DFT results

TiMnGe (space group P-62m), (10-11)-oriented surface, spin polarisation off by DFT-r2SCAN -> surface formation energy 2.3 J/m²
GaAlTeO₆ (space group P4₂nm) by DFT-r2SCAN -> shear modulus G 130 GPa, elastic modulus 325 GPa
Cu3TaTe3Se (space group R3m), temperature: 600, bands: hse06, carriers: electrons, doping: 19 by AMSET without the carriers' screening of phonons (r2SCAN's bands fitted to HSE06's, with spin-orbit coupling) -> μn at 600 K from AMSET 30 cm2/V·s, electron mobility μe at 600 K along the second-highest-mobility axis (AMSET) 29 cm2/V·s, POP share of the total electron scattering rate at 600 K (pure crystal) 62 %, inverse electron lifetime due to polar phonons in the impurity-free crystal at 600 K 25.6 per ps, AMSET-calculated mobility at 600 K for an electron concentration of 10¹⁹ cm⁻³ 18 cm2/V·s, n-type electrical conductivity from AMSET at a carrier density of 10¹⁹ cm⁻³ and T = 600 K 28 S/cm
β-LiAsSe₂ by r2SCAN+rVV10 -> ΔHf -0.6 eV per atom
Pt₃S₄ (space group Fmmm) by r2SCAN+rVV10 -> bulk modulus K 37 GPa
MoOs₆ (space group P6₃/m) by r2SCAN, with independent particles -> film k at 193 nm 3.11, refractive index n of the film at 193 nm 1.18
Ta₃Nb₃V₂Ir₈Ge₈ (space group P-4), gap: own, wavelength: 365, period: 100, width: 30, height: 150 by r2SCAN, with independent particles -> refractive index n of the film at 365 nm 3.69, film k at 365 nm 2.43
Cu2CdGeTe2S2 (space group C2), (100) surface by DFT-r2SCAN (remark: may be polar) -> surface formation energy 0.7 J/m²
PbCeTeO₆ (space group P2₁2₁2₁) by DFT-PBEsol -> ΔHf -1.9 eV per atom
Ba₂Te₇O₁₆ (space group C2) by PBE0 -> ΔHf -1.3 eV per atom
YWB₄ (space group Pbam), gap: HSE06, wavelength: 285, thickness: 500 by DFT-r2SCAN -> computed EP at the smallest direct gap 0.30 eV
SrCa₂O₃ (space group P-3m1) by DFT-r2SCAN -> net spin moment 0.0 μB/atom
CsW₆Sb₂O₂₄(NO₂) (space group R3), element: O by HSE06, with a core hole -> difference between the highest and lowest site-resolved oxygen 1s binding energies in HSE06 7.99 eV
GaAlSi₄As₂ (space group P6₃mc) by r2SCAN+rVV10 -> bulk modulus K 86 GPa
YRhO₃ (space group Pnma), gap: own, wavelength: 193, period: 100, width: 30, height: 150 by Meep, on r2SCAN with the gap of VASP's r2SCAN -> wire-grid polarizer extinction ratio at 193 nm 32.9 dB, transmittance of the wire-grid polariser at a wavelength of 193 nm 28 %
thallium indium sulfide (space group C2/c) by r2SCAN+rVV10 -> ΔHf -0.7 eV per atom
ZrMo2O8 (space group P-31c) by r2SCAN+rVV10 -> average volume per atom 15 Å^3/atom [lab value: ZrMo2O8 (C2/c): volume 13.00 Å³/atom (diffraction)]
Y3SiSe2 (space group I4/mmm) by DFT-PBEsol -> bulk modulus K 80 GPa
Mg₃B₄H₂ (space group P-3m1), spin-orbit: if heavy by linear response in r2SCAN -> dimensionless e-ph coupling constant 0.72
zinc-blende beryllium monosulfide (space group F-43m), (110)-oriented surface by DFT-r2SCAN -> IP 6.7 eV
Y₈O₇ (space group Fm-3m) by DFT-r2SCAN -> average volume per atom 15 Å^3/atom
Pd₄SbAs₃ (space group P-6m2), (11-22)-oriented surface by DFT-PBEsol -> WF 4.7 eV
barium selenite (space group Cc) by DFT-r2SCAN -> ΔHf -2.0 eV per atom [lab value: BaSeO3 (P21/m): formation enthalpy -1036.7 kJ/mol (powder, 298 K, solution calorimetry)]
Cs4Al2O4(O2) (space group C2/m) by r2SCAN0, of the electrons alone, at long wavelengths -> birefringence 0.051, refractive index 1.636
TiRuO₄ (space group Cmmm) by DFT-HSE06 -> computed bandgap energy 1.4 eV
CaTa₂O₄ (space group Pbcm) by DFT-r2SCAN -> average volume per atom 13 Å^3/atom
ScTi₂Ru₃ (space group P4/mmm), (001)-oriented surface by DFT-PBEsol -> WF 2.8 eV
Cu₂MgCr₄S₈ (space group R-3m) by DFT-r2SCAN (remark: the magnetic order is undecided) -> largest atomic magnetic moment 2.87 Bohr magnetons, saturation magnetisation μ_0M_s 0.55 T, energy advantage of parallel spin alignment over the best alternative arrangement 2 meV per magnetic atom
Hf2ZrN4 (space group Cmcm) by Boltzmann equation in r2SCAN -> relative coherence contribution to the lattice thermal conductivity at room temperature (BTE, r2SCAN) 3.78 %, lattice thermal conductivity anisotropy κ_max/κ_min at room temperature (r2SCAN) 2.4, lattice thermal conductivity along the least conductive direction at room temperature (r2SCAN) 8.42 W/(m·K), mean relative phonon linewidth at room temperature (r2SCAN) 1.7 %, κl,avg (300 K, phonon BTE, r2SCAN) 12.74 W/(m·K)
Sr₉Mg₄AgBi₉ (space group Pmc2₁) by r2SCAN+rVV10 -> crystallographic density Dx 6.14 g cm⁻³, decomposition energy ΔEd (compound minus competing phases) 5 meV per atom, cohesive energy of the solid 3.14 eV per atom
stannite CZSiS (space group I-42m), (001)-oriented surface by DFT-r2SCAN (remark: may be polar) -> surface formation energy 1.5 J/m²
Na₂MgSn (space group P6₃/mmc), temperature: 600, bands: hse06, carriers: holes, doping: 19 by r2SCAN's bands fitted to HSE06's (with spin-orbit coupling) -> HSE06+SOC band gap of the bands used 0.12 eV